First-principles data

ZrTiNbN₃ in P312, trigonal by DFT-r2SCAN => computed band gap 0.00 eV
AgMg2GaO4 in I-42m, +1.12% shear strain between [001] and [100] by DD-PBE0 => computed band gap 3.35 eV
Co₂NiAl in P4/mmm, tetragonal, -3% [110] uniaxial strain by DFT-HSE06 => computed band gap 0.00 eV
Cu3N in Pm-3m by DFT-HSE06 => computed band gap 0.97 eV; vs measured: optical gap 1.92 eV (anti-ReO3, UV-vis absorption)
Pt₃In₄ in Cmmm, orthorhombic by LDA (VWN) => computed band gap 0.00 eV
CaInGeH in P3m1, trigonal by HISS => computed band gap 1.07 eV
NbTe2Br2 in P-1 by optB88-vdW => computed band gap 0.46 eV
NbMo₂Se₂Te₄ in P3m1, trigonal, biaxial ε_∥ = -4.5%, (0001) plane by DFT-r2SCAN => computed band gap 0.00 eV
hcp Co in P63/mmc, +2% uniaxial strain along [1-100] by mBEEF => computed band gap 0.00 eV; vs measured: unstrained Co (P63/mmc): band gap 0 eV (a metal, no gap)
ZrTiSe2Te2 in P3m1, +0.5% uniaxial strain along [11-20] by rVV10 => computed band gap 0.00 eV
Cu₃TaS₂Te₂ in Cmm2, orthorhombic, -1.5% [010] uniaxial strain by DFT (LDA) => computed band gap 1.22 eV
LaAuZn₂Sn in I4mm, tetragonal by DFT-HSE06 => computed band gap 0.00 eV